zincblende CdS(110) surface, 10.3 Å thin film
functional: PBE+D3
electron affinity: 4.09 eV
experiment: CdS (P63mc): electron affinity 4.5 eV

rutile TiO₂(100) surface in P4₂/mnm, 4.6 Å thin film
functional: PBE
ionization potential: 7.96 eV
experiment: TiO2 (P42/mnm): ionisation energy 8 eV ((110) face)